Formula; Symmetry; System; Theory; Remark; Result; experiment
Pb3SSe2; C2/c; -; CAM-B3LYP; -; calculated band gap 3.28 eV; -
LaGaZn; C2/m; -; SG4; -; mean atomic volume 21.6 Å3/atom; -
WAu5; R32; -; HSE06; doubtful: the cells may be in different spin or electronic states, so their differences needn't come from the stated change; DOS near EF (about ±0.2 eV) 0.599 states/eV per atom; -
CaLa2Zn; P4/mmm; -; HSE06; -; mean atomic volume 34.5 Å3/atom; -
ZrNbSn; I4/mmm; -; PBEsol; -; "stiffness matrix element C33 241.3 GPa; stiffness matrix element C44 45.83 GPa; Poisson's ratio (Hill) 0.351"; -
Mo2NiAl3; R-3m; -; HSE06; -; "stiffness matrix element C33 443.5 GPa; stiffness matrix element C44 128.2 GPa; Poisson's ratio (Hill) 0.215; longitudinal wave speed cL in a polycrystal 7.437 km/s; aggregate shear-wave velocity VS 4.480 km/s; elastic Debye temperature θD 617.4 K"; -
D022 niobium trialuminide; -; -; r2SCAN; -; "DOS near EF (about ±0.4 eV) 0.160 states/eV per atom; highest phonon frequency at q = 0 for the cell used in the calculation 385.1 1/cm"; -
Ru2Co2PtNi; P4/mmm; -; HSEsol; -; magnetic moment 1.21 Bohr magnetons per atom; -
Zr2RuRh; Fm-3m; -; PBEsol; -; mean atomic volume 17.1 Å3/atom; -
CaAg4P2; Cmmm; 5 GPa; r2SCAN; -; "distance from silver to the furthest atom in its first coordination sphere 2.890 Å; volume strain εV -4.983 %"; -
Ca5VO6; C2/m; -; PBEsol; not the ground state; maximum spin magnetic moment on a single atom 2.244 Bohr magnetons; -
Fe2Pd3Au; P4/mmm; -; WC; -; "DOS near EF (about ±0.2 eV) 0.749 states/eV per atom; spin polarization near the Fermi level -60.79 %; maximum spin magnetic moment on a single atom 3.047 Bohr magnetons"; -
alpha-tungsten diphosphide; -; (100) biaxial strain, ε∥ = +3%, ε⊥ = 0; PET-OMat-S (machine-learned potential); without LO-TO splitting; top zone-centre optical mode 441 1/cm; unstrained WP2 (C2/m): highest zone-centre phonon 508 cm⁻¹ (single crystal, Raman scattering)
ZnS; R3m; on the lattice of ZnSe; HSE06; -; calculated minimum vertical band gap 2.779 eV; unstrained ZnS (sphalerite, F-43m): band gap 3.54 eV (298 K)
BiGaO3; Pcca; -0.75% biaxial strain in the (010) plane; r2SCAN; -; mean atomic volume 13.8 Å3/atom; -
IrGa; Pnma; -; PET-OMat-S (machine-learned potential); -; highest phonon frequency at q = 0 for the cell used in the calculation 225.1 1/cm; -
LaPdAs; F-43m; -; AM05; -; minimum optical phonon frequency ω_min at the Γ point (imaginary modes negative) 113.2 1/cm; -
Ga4SnO8; C2/m; -; PBEsol; -; elastic Debye temperature θD 500.6 K; -
Ti3NbRu4; P4/mmm; -; HSE06; doubtful: it includes the strain energy of another functional's geometry; formation enthalpy -0.85 eV per atom; -
LaNbO4; I41/amd; -; r2SCAN; without LO-TO splitting; top zone-centre optical mode 876 1/cm; LaNbO4 (C2/c): highest zone-centre phonon 803 cm⁻¹ (at room temperature, by Raman spectroscopy, on a polycrystal)
MoAl; Fd-3m; -; r2SCAN+D3(BJ)-ATM; -; DOS near EF (about ±0.2 eV) 0.245 states/eV per atom; -
MgCdSSe; P3m1; 6 GPa; PET-OMAD-S (machine-learned potential); -; mean atomic volume 23.1 Å3/atom; -
Mg4SSe2Te; P-4m2; -1.6% uniaxial strain along [110]; r2SCAN+rVV10; -; calculated minimum vertical band gap 2.638 eV; -
ZrSn3S7Se; P3m1; -; AK13; -; harmonic mean of the directional hole effective masses 0.710 m₀; -
NbS; P-6m2; -; PBEsol; -; mean atomic volume 15.2 Å3/atom; volume 15.55 Å³/atom (diffraction)
TiRhCu2; I4/mmm; -; PET-OMAD-S (machine-learned potential); -; mean atomic volume 12.8 Å3/atom; -
ordered Zn0.25Cd0.75At2; P-3m1; -; HISS+SOC; doubtful: it includes the strain energy of another functional's geometry; mixing energy relative to CdAt2 and ZnAt2 in the P-3m1 structure 2.766 meV atom⁻¹; -
Pt5Ga; Cmmm; -; r2SCAN; -; minimum optical phonon frequency ω_min at the Γ point (imaginary modes negative) 82.65 1/cm; -
BaMg2O3; Immm; 12 GPa; r2SCAN; -; "minimum optical phonon frequency ω_min at the Γ point (imaginary modes negative) 137.7 1/cm; average high-frequency dielectric constant 3.569; directionally averaged long-wavelength refractive index 1.889"; -
V2Pt3Zn; P4/mmm; [001] axis strained uniaxially by +0.75%; HSE06; -; mean atomic volume 14.0 Å3/atom; -
K2NaLiZn2Se4; C222; -; PBEsol; -; formation enthalpy -0.96 eV per atom; -
Fe3PtPd2; Cmmm; -; LDA; doubtful: it includes the strain energy of another functional's geometry; formation enthalpy -0.03 eV per atom; -